First-principles data

compound & symmetry & theory & result & measured \\
\hline
MgFeV(P2O7)2 & P1 & r²SCAN+U & electron DOS effective mass 29 mₑ; Nc at 300 K 4e+21 per cm³; energy separation to the next conduction band of the same spin 0.00 eV; effective hole mass for density of states calculations 21 mₑ; effective valence band density of states (300 K) 2.5e+21 per cm³; valence-band separation Ev1 − Ev2 within the VBM spin channel 0.27 eV & - \\
U2Co6Al19 & C2/m & DFT-r2SCAN & ΔEf -0.40 eV/atom & - \\
AgBiCuO4 & Imma & DFT-r2SCAN & magnetic moment at the Cu site 0.63 Bohr magnetons & - \\
Ca3InO & P63/mmc & DFT-r2SCAN & ρ × λ (worst axis) 51.8 ×10⁻¹⁶ Ω m²; spin polarisation of the current -60 % & - \\
BaTi4O6 & Pmm2 & r²SCAN+U & total magnetic moment per atom 0.00 μ_B/atom & - \\
ScH2Cl3 & P63/mmc & r²SCAN+rVV10 & ΔEf -1.61 eV/atom & - \\
SrCuScS3 & C2/m & DFT-r2SCAN & calculated E_gap 0.57 eV & SrCuScS3 (Cmcm): band gap = 2.24 eV (powder, diffuse reflectance) \\
Li5CrI8 & Cmmm & r²SCAN+U+rVV10 & effective valence band density of states (300 K) 1.5e+20 per cm³; valence-band separation Ev1 − Ev2 within the VBM spin channel 0.00 eV; absolute energy difference between the majority- and minority-spin VBMs 0.06 eV & - \\
TiVW & P-1 & DFT-r2SCAN & shortest V–V distance 2.51 Å; minimum V–W interatomic distance 2.61 Å; shortest Ti–Ti distance 2.72 Å & - \\
LiTlPbI4 & P21/m & r²SCAN+rVV10 & mean Bader atomic volume of lithium 3.9 Å3; mean Bader atomic volume of thallium 33.3 Å3; mean Bader atomic volume of lead 27.6 Å3; mean Bader atomic volume of iodine 49.2 Å3 & - \\
FePt6Cu2 & P42/mnm & DFT-r2SCAN & total magnetic moment per atom 0.53 μ_B/atom & - \\
LaNi2SnGe & P4/nmm & DFT-r2SCAN & minimum Ni–Ge interatomic distance 2.39 Å; minimum Ni–Sn interatomic distance 2.61 Å; minimum La–Ni interatomic distance 3.15 Å & - \\
Y2NiAlO6 & P21/c & r²SCAN+U & avg. Bader charge (Y) 2.24 e; avg. Bader charge (Ni) 1.45 e; avg. Bader charge (Al) 2.58 e; avg. Bader charge (O) -1.42 e & - \\
Zn2Mn3O8 & C2/m & DFT-HSE06 & calculated E_gap 3.06 eV & - \\
ZrV6P4 & P-6m2 & DFT-r2SCAN & interband ε2 averaged over 800–2500 nm 45 & - \\
Ta3AsSe3 & P63/m & DFT-r2SCAN & L* (CIELAB colour) 70; CIE a* 1; b* value 6; C*ab 6 & - \\
Sr2Pd4AuBi3 & P-4m2 & r²SCAN+rVV10 & DOS at the Fermi level 0.43 per eV per atom & - \\
ZrIrAs & Imm2 & DFT-r2SCAN & dip position in the reflection spectrum 530 nm; reflectance at the dip minimum 45 % & - \\
Ca4SbBr5 & C2/m & DFT-HSE06 & calculated E_gap 2.01 eV & - \\
K2Co3AcF12 & R-3 & r²SCAN+U & Co 3d partial density of states at the Fermi level per eV per Co atom 1.54; Ac 6d partial density of states at the Fermi level per eV per Ac atom 0.003; Ac 5f partial density of states at the Fermi level per eV per Ac atom 0.002; F 2p partial density of states at the Fermi level per eV per F atom 0.067 & - \\
Cs2AgPdO4 & Amm2 & r²SCAN shifted to the HSE06 gap & index of refraction along a at a wavelength of 589 nm 0.72; n (E ∥ b, λ = 589 nm) 1.62; RI at 589 nm (along c) 2.20 & - \\
YPd6Sn4 & P-6m2 & DFT-r2SCAN & n(Y 4d) per atom summed over filled states 2.0; barycentre of the filled part of the Y 4d band referenced to the Fermi energy -2.36 eV; n(Pd 4d) per atom summed over filled states 9.3; barycentre of the filled part of the Pd 4d band referenced to the Fermi energy -3.43 eV; n(Sn 5s) per atom summed over filled states 1.4; barycentre of the filled part of the Sn 5s band referenced to the Fermi energy -8.14 eV & - \\
Mn(AsF6)2 & P-1 & DFT-HSE06 & maximum absolute site-projected moment within Mn spheres 4.30 Bohr magnetons & - \\
RbPu2Cl7 & Cmmm & r²SCAN+rVV10 & electron effective mass along the b axis 3.2 mₑ; me* along a 7.8 mₑ & - \\